[DFT (LDA)] CoNiSi₄ [P4/mmm, No. 123], (101) surface, t_film = 6.2 Å: vacuum work function = 5.12 eV
[DFT-PBEsol] In [Im-3m], (111) surface, 9.9 Å film: vacuum work function = 3.86 eV; vs experimental value: In (I4/mmm): work function = 4.12 eV
[DFT (LDA)] Nb₂CN [P3̄m1, No. 164], (112̄0) surface, t_film = 10.5 Å: vacuum work function = 4.31 eV
[optB88-vdW] ordered Hf₀.₅ZrTi₀.₅N [Amm2, No. 38], (010) surface, t_film = 3.8 Å: vacuum work function = 3.05 eV
[DFT (LDA)] NiSn [Pnma], (100) surface, 8.8 Å film: vacuum work function = 4.67 eV
[DFT-PBEsol] ordered Ta₀.₅Nb₀.₅C [P6̄m2, No. 187], (112̄0) surface, t_film = 7.6 Å: vacuum work function = 3.88 eV
[DFT-PBE] Ge₂SiC [P3m1, No. 156], (112̄0) surface, t_film = 5.4 Å: vacuum work function = 4.97 eV
[DFT-PBE] CoNiAl2 [Cmcm], (001) surface, 8.2 Å film: vacuum work function = 4.80 eV
[DFT-PBE] CoFe [P2₁/m, No. 11], (010) surface, t_film = 12.0 Å: vacuum work function = 4.83 eV
[revPBE] IrCuAl₃ [P3m1, No. 156], (112̄0) surface, t_film = 8.4 Å: vacuum work function = 4.40 eV
[DFT-r2SCAN] ZrTiC2 [R-3m], (11-20) surface, 9.6 Å film: vacuum work function = 3.44 eV
[PBE+D3(BJ)] CuSn₄AuBi₄ [C2, No. 5], (100) surface, t_film = 6.6 Å: vacuum work function = 3.84 eV
[vdW-DF-C09] HfSn2, (0001) film, about 13 Å thick: vacuum work function = 3.90 eV
[DFT-PBEsol] Lu₄IrCuZn₂ [R3̄m, No. 166], (101̄0) surface, t_film = 4.1 Å: vacuum work function = 3.24 eV
[DFT-PBEsol] RuNiGaAl [P4mm, No. 99], (110) surface, t_film = 6.3 Å: vacuum work function = 4.84 eV
[AM05] CaMg [R3̄m, No. 166], (112̄0) surface, t_film = 7.4 Å: vacuum work function = 1.70 eV
[DFT-PBEsol] PtSe2, Bi substituting for Pt in a sheet, 8.33% Bi: vacuum work function = 5.00 eV
[DFT-PBEsol] NbAsP, (100)-oriented film, ≈8-Å-thick layer with the outermost As substituted by Sb, indices in the ordered crystal's lattice basis: vacuum work function = 3.93 eV
[RPBE] HfNi₃ [P6₃/mmc, No. 194], (0001) surface, t_film = 10.7 Å: vacuum work function = 4.17 eV
[DFT (LDA)] TaW₃ [R3̄m, No. 166], (0001) surface, t_film = 5.6 Å: vacuum work function = 3.86 eV
[DFT-PBEsol] SrCuNiAs₂ [I4̄m2, No. 119], (100) surface, t_film = 6.2 Å: vacuum work function = 3.75 eV
[DFT-PBE] ordered W₀.₇₅Mo₀.₂₅ [Immm, No. 71], (010) surface, t_film = 6.8 Å: vacuum work function = 4.78 eV
[DFT-r2SCAN] ordered PtCd₀.₅Zn₀.₅ [P4/mmm, No. 123], (110) surface, t_film = 8.2 Å: vacuum work function = 4.56 eV
[PBE+D3(BJ)] Hf₃Se₅Te [Cm, No. 8], two-dimensional crystal, 2 monolayers (remark: doubtful): vacuum work function = 4.99 eV